DFT results

The (100) surface plane of tetragonal TiCs2BrICl4 [No. 107] (slab thickness = 11.1 Å) was studied in DFT (PBE), where its calculated minimum direct band gap equals 1.402 eV.
Within DFT (PBE), cubic TiC is found to have a density of states within about 0.4 eV of the Fermi energy of 0.154 states/eV per atom.
The (010) surface of TiMoP2 [Imm2] (6.6 Å film) was studied in r2SCAN meta-GGA, where its work function Φ equals 4.4 eV.
Within DFT (PBEsol), hexagonal Pd6GeSi2 [No. 189] (remark: without LO-TO splitting) is found to have a highest optical phonon frequency at Γ of 353 cm⁻¹.
When Mg2Si (Fm-3m) is measured, a = 6.338 Å (antifluorite, 298 K) and the density is 1.95 g/cm³ (fluorite, calculated from lattice constant). Mg2Si [Fm-3m] was studied in DFT (PBEsol), where its unit cell dimension a equals 6.325 Å, its ρ equals 2.013 g/cm3, its mean nearest-neighbor separation equals 2.739 Å and its shortest interatomic contact equals 2.739 Å.
Within DFT-LDA, hexagonal Pd3W3SiGe2 [No. 174] is found to have a density of states within about 0.4 eV of the Fermi energy of 0.612 states/eV per atom.
Within r2SCAN meta-GGA, a neutral As-on-P antisite in trigonal Al3PAs2 [No. 156] (vs. pure elements, 24 atoms/cell) (remark: doubtful: it includes the strain energy of another functional's geometry) is found to have an E_f of 0.1 eV.
The (11-20) surface of Al4PAs2Sb [R3m] (6.1 Å film) was studied in HSEsol (remark: doubtful: the step to a band edge, which was taken from another method's bands, may not hold here), where its ionization energy equals 5.6 eV.
As measured, bulk AgInSe2 (I-42d) has a band gap of 1.2 eV. The (110) surface of chalcopyrite AgInSe2 [I-42d] (6.4 Å film) was studied in HSEsol, where its calculated minimum direct band gap equals 2.256 eV.
Within DFT (PBE), a neutral Si-on-Fe antisite in epsilon-FeSi [No. 198] (Si-rich limit, 32-atom supercell) (remark: doubtful: it includes the strain energy of another functional's geometry) is found to have an E_f of 0.9 eV.
Within r2SCAN meta-GGA, the (11-20) surface of AgTaO3 [R-3c] (5.5 Å film) is found to have a calculated energy gap of 2.6 eV.
Within LDA+U, the (11-20) surface plane of rhombohedral ZnGeN2 [No. 160] (slab thickness = 8.1 Å) (remark: doubtful: it includes the strain energy of another functional's geometry) is found to have a specific surface energy of 1.7 J/m2.
As measured, CrSb (P63/mmc) has an ordered moment of 2.7 μB (hexagonal, for Cr, neutron diffraction). Within DFT (PBE), NiAs-type CrSb is found to have a density of states within about 0.2 eV of the Fermi energy of 0.564 states/eV per atom, a Fermi-surface average of vF of 4.629 10⁵ m/s, a degree of spin polarisation around EF of 30.54 % and a maximum spin magnetic moment on a single atom of 2.655 μ_B.
A neutral H interstitial defect in trigonal Ge5C [No. 156] (supercell size: 24 atoms) was studied in DFT-LDA, where its density of states within about 0.4 eV of the Fermi energy equals 0.160 states/eV per atom.
Within r2SCAN meta-GGA, trigonal Ag3Ca2Li [No. 164] is found to have a density of states within about 0.4 eV of the Fermi energy of 0.457 states/eV per atom.
A neutral Hf-on-Ta antisite (site 1 of 2) in orthorhombic ZrTa2HfSi4 [No. 25] (supercell size: 32 atoms) was studied in DFT-LDA, where its density of states within about 0.4 eV of the Fermi energy equals 0.488 states/eV per atom.
orthorhombic ordered WGe0.5Si1.5 [No. 65] was studied in DFT (PBEsol), where its unit cell dimension a equals 4.568 Å, its cell length b equals 7.905 Å, its unit-cell edge length c equals 9.138 Å, its ρ equals 10.56 g/cm3, its mean nearest-neighbor separation equals 2.603 Å and its shortest interatomic contact equals 2.588 Å.
The (100) surface plane of tetragonal CuZrSiAs [No. 129] (slab thickness = 7.3 Å) was studied in RPBE, where its density of states within about 0.2 eV of the Fermi energy equals 0.523 states/eV per atom.
Experiment gives Al (Fm-3m) a Poisson's ratio of 0.33 (fcc), a longitudinal speed of sound of 6.42 km/s (298 K), a transverse speed of sound of 3.04 km/s (298 K) and a Debye temperature of 428 K (compiled low-temperature limit). Within r2SCAN meta-GGA, fcc Al is found to have a Poisson's ratio (Voigt–Reuss–Hill average) of 0.311, a longitudinal acoustic velocity (polycrystalline average) of 7.194 km s⁻¹, a polycrystalline transverse sound velocity of 3.770 km s⁻¹ and a ΘD (elastic) of 499.4 K.
N substituting for C in Ti3AlC [R-3m] (1 in 7) was studied in r2SCAN meta-GGA, where its unit cell dimension a equals 5.881 Å, its unit-cell edge length c equals 7.203 Å, its mean dopant-site bond length (CN = 6) equals 2.065 Å and its lattice volume change on a per-atom basis equals -0.588 %.
Within r2SCAN meta-GGA, In5GaSb6 [Cm] is found to have a ρ of 5.568 g/cm3, a mean nearest-neighbor separation of 2.779 Å, a unit cell dimension a of 19.97 Å, a cell length b of 4.591 Å, a unit-cell edge length c of 9.188 Å and a β angle of the conventional unit cell of 103.3 degrees.
Within PET-MAD-S 1.6 (machine-learned potential), a neutral Sb-on-In antisite (next to 2 As and 2 Sb) in orthorhombic In4PAs2Sb [No. 38] (vs. pure elements, 32 atoms/cell) is found to have an E_f of 1.4 eV.
Within DFT (PBE), the (11-20) surface plane of rhombohedral AgHF2 [No. 166] (slab thickness = 3.7 Å) (remark: doubtful: it includes the strain energy of another functional's geometry) is found to have a specific surface energy of 0.1 J/m2.
A substitutional Ga impurity at the Ge site in tetragonal Ge2SiN4 [No. 122] (1/8 substitution) was studied in DFT (PBEsol), where its energy of substitution equals 0.7 eV.
Within DFT-LDA, a sheet of Ge2SeTe [Pmc21] (1 layer) (remark: doubtful: it includes the strain energy of another functional's geometry) is found to have a formation enthalpy of 0.0 eV atom⁻¹.
Within DFT (PBEsol), tetragonal AlCuNi [No. 107] is found to have a formation enthalpy of -0.4 eV atom⁻¹.
Within DFT (PBE), the (10-10) surface plane of hexagonal BaNaP [No. 189] (slab thickness = 13.6 Å) is found to have an ionization energy of 2.4 eV.
Within SevenNet-0 (machine-learned potential), tetragonal InScYN3 [No. 107] is found to have an atomic volume of 13 Å^3/atom.
tetragonal Pd16SbPI2 [No. 82] was studied in DFT-LDA, where its density of states within about 0.4 eV of the Fermi energy equals 0.552 states/eV per atom.
γ-SnF2 was studied in DFT (PBEsol), where its unit cell dimension a equals 5.049 Å and its unit-cell edge length c equals 8.249 Å.
Within rSCAN, a substitutional Pb impurity at the vanadium site in rhombohedral VTiO3 [No. 161] (Pb doping level: 25%) (remark: not the ground state) is found to have a calculated max. energy gap near EF of 0.270 eV and a calculated electronic gap between occupied and empty levels of 0.270 eV.
A two-dimensional structure of monoclinic ordered Mg0.5Zn0.5Cl2 [No. 10] (1 ML) was studied in HSE06 hybrid DFT, where its calculated minimum direct band gap equals 6.225 eV.